Calculated properties

Task: estimate the r2SCAN result for Ti3Pt in Pm-3m, #221.
Answer: calculated band gap 0.00 eV
Experimentally, Ti3Pt (Pm-3n) has a band gap of 0 eV (a metal, no gap).

Q: What does r2SCAN give for Pd3Au3In2 in Pmmm, #47 (-1.5% [001] uniaxial strain, lateral dimensions fixed)?
A: The calculated band gap is 0.00 eV.

Q: What does HSEsol give for Mg3HgSe4 in Pmm2 (on the lattice of Cd3HgSe4)?
A: The calculated band gap is 1.94 eV.

Q: What does r2SCAN give for Ba4Au2BiP in Pmmm, #47 (+1.12% [001]/[010] shear strain)?
A: The calculated band gap is 0.36 eV.

Task: estimate the PBEsol result for MgV2O5 in Cmcm, #63 (+2.25% [001]/[100] shear strain).
Answer: calculated band gap 0.55 eV

Q: What does rSCAN give for tetragonal AgInSe2 (+0.8% strain applied along the [001] axis)?
A: The calculated band gap is 0.36 eV.
In the lab, unstrained AgInSe2 (I-42d) shows a band gap of 1.2 eV.

Q: What does PBEsol give for Ba6Pt5O15 in R32, #155 (remark: doubtful: a missing or small moment may come from starting with too little spin, or none)?
A: The calculated band gap is 0.00 eV.

Q: What does optB88-vdW give for tetradymite-type Bi2SeTe2?
A: The calculated band gap is 0.20 eV.
When Bi2SeTe2 (R-3m) is measured, the band gap is 0.3 eV.

Q: What does HSE06 give for VCr7 in I4/mmm (at 6 GPa)?
A: The calculated band gap is 0.00 eV.

Q: What does HSE06 give for Ag2HgSiS3Te in Cm?
A: The calculated band gap is 1.14 eV.

Q: What does rVV10 give for C24H20ClNO2Se2 in P-1?
A: The calculated band gap is 0.81 eV.

Q: What does r2SCAN give for Zr2Ta2CN3 in Imm2, #44?
A: The calculated band gap is 0.00 eV.